DFT results

With r2SCAN meta-GGA, we obtain for a (11-20) slab of CoCu5Ni2 in No. 160 (film 6.2 angstroms in thickness) a mean distance to the nearest neighbour of 2.410 Å, a distance between the film's outermost nuclei of 4.931 Å and a shortest distance between two atoms of 2.318 Å. Calculations on v(N)^{0} in NOZr6 in No. 148 (32-atom supercell, elemental reference states) with HSE06 hybrid DFT (remark: doubtful: it includes the strain energy of another functional's geometry) yield a defect formation energy of 3.96 eV. Calculations on BaAsF in C2/m with r2SCAN meta-GGA yield a volume of 24.7 Å³ per atom. With GGA-PBEsol, we obtain for a (010) slab of BaCd2Cs2Te4 in No. 12 (film 7.1 angstroms in thickness) an electron affinity of 2.85 eV. With HSE06 hybrid DFT, we obtain for the (100) surface of CaMgSi2P4 in I-4 (15.8 Å film) an ionization potential of 5.80 eV. Calculations on a (0001) slab of Pu2Rh9Ta in No. 164 (film 20.4 angstroms in thickness) with r2SCAN meta-GGA yield a surface energy of 1.84 J/m². With HSE06 hybrid DFT, we obtain for Al(Be) (next to 10 Be, 1 Ni and 3 Zn) in Be6NiZn in No. 166 (1-in-24 replacement) (remark: doubtful) a substitution energy of 0.52 eV. Calculations on FeScZr2 in No. 99 with r2SCAN meta-GGA yield a lattice constant a of 3.179 Å and a lattice constant c of 7.746 Å. With PET-OMAD-S (machine-learned potential), we obtain for Mo2S7SeSn2 in No. 6 (remark: doubtful: it includes the strain energy of another functional's geometry) an energy of formation of -0.37 eV per atom. Calculations on AgInO8SSe in No. 8 with HSE06 hybrid DFT yield a theoretical band gap of 3.57 eV. With r2SCAN meta-GGA, we obtain for BFe in No. 63 a lattice constant a of 2.906 Å, a lattice constant b of 7.596 Å and a lattice constant c of 2.925 Å. As measured, BFe (Cmcm) has a = 2.951, b = 7.564, c = 2.953 Å (powder, X-ray diffraction, on the paper's own axes). Calculations on Bi6LaY5 in No. 12 with SOGGA yield a density of states within about 0.4 eV of the Fermi level of 0.184 states/eV per atom. With r2SCAN meta-GGA, we obtain for LiLuTe2 in No. 164 a lattice constant a of 4.247 Å and a lattice constant c of 7.106 Å. Calculations on Ag(i)^{0} in AgAu3 in No. 65 (32 atoms/cell) with WC yield a density of states within about 0.4 eV of the Fermi level of 0.258 states/eV per atom. With HSE06 hybrid DFT, we obtain for a thin (110)-oriented layer of Au3In3Sn2 (~10 Å thick ({110} of the parent tetragonal lattice), outermost In replaced by Ag) a work function of 4.29 eV. With vdW-DF3-opt1, we obtain for a (001) slab of Mg5Pd6Sn in No. 10 (film 19.9 angstroms in thickness) a density of states within about 0.2 eV of the Fermi level of 0.416 states/eV per atom. Calculations on the (100) surface of Ca2Cu2Sn in C2/c (14.1 Å film) with HSE06 hybrid DFT (remark: doubtful: it includes the strain energy of another functional's geometry) yield a surface energy of 0.86 J/m². With GGA-PBEsol, we obtain for Al4Co6CuNi in No. 139 a density of 7.304 g/cm³, a mean distance to the nearest neighbour of 2.423 Å, a lattice constant a of 3.993 Å, a lattice constant c of 16.65 Å, a mean distance from Cu to its 8 nearest neighbours of 2.406 Å and a mean distance from Ni to its 8 nearest neighbours of 2.406 Å. Calculations on Hg substituting for In (11-fold site) in Pt2In3 in P-3m1 (1 in 18) with r²SCAN+SOC yield a density of states within about 0.4 eV of the Fermi level of 0.232 states/eV per atom. Calculations on a neutral Pd-on-Sn antisite in Pd5SnGe in P4/mmm (28-atom cell) with BEEF-vdW yield a density of states within about 0.4 eV of the Fermi level of 0.389 states/eV per atom. With r²SCAN+rVV10, we obtain for the (0001) surface of Pd3Te2 in R32 (7.9 Å film) a theoretical band gap of 0.00 eV. With HSE06 hybrid DFT, we obtain for v(Sn)^{0} (site 2 of 2) in CdPbSe4Sn2 in No. 6 (32 atoms/cell) a theoretical gap between filled and empty levels of 0.088 eV. With HSE06 hybrid DFT, we obtain for a (010) slab of Br3LiSn in No. 11 (film 6.5 angstroms in thickness) an electron affinity of 3.42 eV. Calculations on Br2ClInSr in No. 11 with PET-OMAD-S (machine-learned potential) yield a volume of 32.7 Å³ per atom.